Within r2SCAN0, As2Cu3I2Ta in Cmm2 (at p = 1.5 GPa) is found to have a computed lowest direct band-gap energy E_dir of 2.297 eV.
Within HSE06, GaIn3SSe3 in P3m1 (+4.5% shear, axes [1-100] and [0001]) is found to have a computed lowest direct band-gap energy E_dir of 1.316 eV.
RuTe2 in Pa-3 was studied in revPBE (remark: doubtful: the gap is so narrow that the bands may be crossed or inverted), where its computed lowest direct band-gap energy E_dir equals 0.346 eV.
Within PBE0@PBE, berlinite (aluminium phosphate) in P3121 (-2.4% biaxial strain in (11-20), no Poisson relaxation) is found to have a computed lowest direct band-gap energy E_dir of 8.756 eV.
Experiment gives unstrained LiCl (NaCl structure, Fm-3m) a band gap of 9.4 eV. Within GW (G0W0 from LDA), B1 lithium chloride (+1% (001) biaxial strain) is found to have a computed lowest direct band-gap energy E_dir of 9.097 eV.
As measured, ScNbO4 (P2/c) has an optical gap of 4.8 eV (from a fit with excitons, not a Tauc plot, at room temperature, by diffuse reflectance, on a powder). scandium niobate in P-4m2 (at p = 2 GPa) was studied in GW (G0W0 from PBE), where its computed lowest direct band-gap energy E_dir equals 3.132 eV.
Within PBE+D3(BJ), AlAsS2Se2 in P-4 (uniaxially strained by +1% along [110]) is found to have a computed lowest direct band-gap energy E_dir of 1.194 eV.
Within HSE06@PBE, weberite-type O7TaY3 in C2221 (uniaxial ε_[010] = +2%, ε_⊥ = 0) is found to have a computed lowest direct band-gap energy E_dir of 5.660 eV.
O2SnZn in P3m1 was studied in PBE, where its computed lowest direct band-gap energy E_dir equals 0.716 eV.
GaAlAs2 in P3m1 was studied in GW (G0W0 from PBE), where its computed lowest direct band-gap energy E_dir equals 1.082 eV.
In the lab, unstrained SiO2 (P42/mnm) shows an optical gap of 8.75 eV (single crystal, 290 K, optical absorption threshold). high quartz (silicon dioxide) (+2% biaxial strain in (10-10), no Poisson relaxation) was studied in PBE, where its computed lowest direct band-gap energy E_dir equals 5.531 eV.
Ca2NCl in P-3m1 was studied in PBE+D3, where its computed lowest direct band-gap energy E_dir equals 2.327 eV.
Within HSE06, In3P2As in I-4m2 (-0.8% biaxial strain in the (100) plane) is found to have a computed lowest direct band-gap energy E_dir of 1.060 eV.
Measurements on GaN (2H, P63mc) find a band gap of 3.39 eV (direct). Within PBE, GaN in P63/mmc is found to have a computed lowest direct band-gap energy E_dir of 1.376 eV.
Within HSE06@PBE, Ge3N8Si3 in P-6 (uniaxially strained by +2% along [0001]) is found to have a computed lowest direct band-gap energy E_dir of 4.279 eV.
Within LAK, KS2Y in R-3m is found to have a computed lowest direct band-gap energy E_dir of 3.660 eV.